Simulation summary

TiSiO4 (space group P-6m2); SevenNet-l3i5+D3(BJ) (machine-learned potential); atomic volume 20.8 Å³/atom
ScLaBiFeO6 (space group R3), uniaxial strain ∥ [0001]: -0.75%; r2SCAN meta-GGA (remark: not the ground state); net magnetization 0.50 Bohr magnetons per atom
tetragonal Fe2As (space group P4/nmm); GGA-PBE; density of states within about 0.2 eV of the Fermi energy 0.921 states/eV per atom; spin polarization P close to the Fermi level -71.15 %; maximum local spin moment 2.499 Bohr magnetons; vs experimental value: ordered moment 1.28 μB (for Fe, 290 K, Fe I site)
HfTaTi2Si4 (space group Pmm2); GGA-PBE; lattice parameter along the a axis 3.670 angstrom; b lattice parameter 7.512 angstrom; cell parameter along the c axis 4.596 angstrom; theoretical density 7.438 g cm⁻³; average distance from each atom to its closest neighbor 2.604 angstrom; shortest Ti–neighbor distance in the first coordination shell 2.563 angstrom
HfTi2V2N5 (space group R3m), +1.6% biaxial strain in the (0001) plane, other dimensions held; GGA-PBE; density of states within about 0.2 eV of the Fermi energy 0.651 states/eV per atom; ΔE vs. the undeformed cell 9.132 meV per atom; mean in-plane stress (negative in compression) 9.122 GPa
MoSeTe (space group Pm), (001)-plane biaxial strain: +1.6%; rev-vdW-DF2; directional harmonic mean hole mass ⟨1/m_h*⟩⁻¹ 1.307 m₀; ΔE vs. the undeformed cell 6.030 meV per atom; mean in-plane stress (negative in compression) 2.659 GPa
MgZn2S2Se (space group P3m1); LAK; atomic volume 22.2 Å³/atom
Sr2MgReO6 (space group Fm-3m); GGA-PBE; atomic volume 12.6 Å³/atom; vs experimental value: Sr2MgReO6 (I4/mmm): volume 12.30 Å³/atom (diffraction)
Bi2O2Se (space group I4/mmm); PET-OMAD-S (machine-learned potential); atomic volume 18.2 Å³/atom; vs experimental value: volume 18.49 Å³/atom (diffraction)
ordered In0.75Ga0.25Se (space group I422), (110)-plane biaxial strain: +2.4%; GGA-PBEsol; lattice parameter along the a axis 7.818 angstrom; cell parameter along the c axis 6.853 angstrom; theoretical density 5.793 g cm⁻³; average distance from each atom to its closest neighbor 2.797 angstrom; shortest Se–neighbor distance in the first coordination shell 2.624 angstrom; maximum first-shell Se–neighbour separation r_max 2.634 angstrom
Hg3STe2 (space group I-4m2); Stillinger-Weber (force field); elastic tensor component C44 20.20 GPa; ν_H 0.351; polycrystalline longitudinal sound velocity 2.958 km s⁻¹; transverse wave speed c_T in a polycrystalline solid 1.418 km s⁻¹; Θ_D (elastic) 151.8 K
ordered W0.375Mo0.625N (space group Cm); PET-OMat-S (machine-learned potential); frequency of the lowest Γ-point optical mode (negative values denote imaginary frequencies) -58.92 1/cm
ordered Zn0.5Hg0.5Se0.75Te0.25 (space group Pm), uniaxial strain ∥ [100]: +2.4%; GGA-PBEsol; maximum first-shell Te–neighbour separation r_max 2.763 angstrom; mean transverse normal strain -0.750 %
ZrSn3S8 (space group R-3m), -0.75% biaxial strain in the (0001) plane; PET-OMat-S+D3(BJ) (machine-learned potential); atomic volume 22.7 Å³/atom
Pt3Al (space group Pm-3m), +1.5% uniaxial strain along [110]; SCAN; density of states within about 0.2 eV of the Fermi energy 0.539 states/eV per atom; average Fermi velocity 3.987 10⁵ m/s
Al2PAs (space group P3m1), on the lattice of Ga2PAs; GGA-PBEsol; average distance from each atom to its closest neighbor 2.384 angstrom; Al-site bond length averaged over the 4 nearest neighbours 2.402 angstrom
SnS2, sheet, on the lattice of PtS2; rev-vdW-DF2; CBM depth below vacuum 5.21 eV
ordered Sn0.5Si0.5O2 (space group Cmmm); LDA+U; theoretical bandgap energy 1.98 eV
Mo3ReS8 (space group P-6m2), (0001)-plane biaxial strain: +1.5%; PBE+D3(BJ); ε_zz (z normal to the (0001) plane) -0.634 %
AgCu2In (space group P4/mmm); DFT-LDA; atomic volume 14.7 Å³/atom
ScNbO4 (space group P-4m2), under 6 GPa; GGA-PBEsol; lattice parameter along the a axis 3.456 angstrom; cell parameter along the c axis 5.079 angstrom; theoretical density 5.526 g cm⁻³; average distance from each atom to its closest neighbor 2.000 angstrom; shortest O–neighbor distance in the first coordination shell 1.965 angstrom; maximum first-shell O–neighbour separation r_max 2.034 angstrom
Ru2Ni (space group P4/nmm), (100)-plane biaxial strain: +1%; r2SCAN meta-GGA; cell parameter along the c axis 10.90 angstrom; theoretical density 11.27 g cm⁻³; average distance from each atom to its closest neighbor 2.568 angstrom; shortest Ni–neighbor distance in the first coordination shell 2.491 angstrom; maximum first-shell Ni–neighbour separation r_max 2.676 angstrom; ε_zz (z normal to the (100) plane) -0.598 %
PtNiSi2 (space group P21/m), Pm configuration, 50% heteroatomic pairs; GGA-PBE; theoretical bandgap energy 0.00 eV
Ba2SbF (space group P4/mmm); GGA-PBEsol; elastic tensor component C44 19.30 GPa; ν_H 0.237; polycrystalline longitudinal sound velocity 3.602 km s⁻¹; transverse wave speed c_T in a polycrystalline solid 2.115 km s⁻¹; Θ_D (elastic) 216.3 K
Ti2PdNiSi4 (space group Pm); PET-OMat-S (machine-learned potential); frequency of the lowest Γ-point optical mode (negative values denote imaginary frequencies) 87.49 1/cm
Pb2TiTaO6 (space group P4/mmm), at the lattice parameters of Pb2HfTaO6; GGA-PBEsol; average distance from each atom to its closest neighbor 2.173 angstrom; Ti-site bond length averaged over the 6 nearest neighbours 2.044 angstrom
GaAlNP (space group P3m1); PET-OMat-S (machine-learned potential) (remark: without LO-TO splitting); ω_max(Γ) 523 1/cm
GeP, two-dimensional structure, in-plane strain: +2.25%, biaxial; GGA-PBEsol; ΔE vs. the undeformed cell 9.334 meV per atom; average in-plane stress σ_2D (+ tensile, − compressive) 1.966 N/m
CuFeV2O7 (space group C2); GGA-PBEsol; atomic volume 11.7 Å³/atom
cubic BaSnO3 (space group Pm-3m); revPBE; bulk modulus B 116 GPa; vs experimental value: bulk modulus 145.87 GPa (ceramic, 298 K, 95% dense, derived from measured E and G)
YAgOS (space group I-4m2), at 2 GPa; GGA-PBE (remark: without LO-TO splitting); ω_max(Γ) 393 1/cm
Fe2AsI (space group P-6m2); GGA-PBEsol; theoretical density 7.393 g cm⁻³; average distance from each atom to its closest neighbor 2.423 angstrom; lattice parameter along the a axis 3.728 angstrom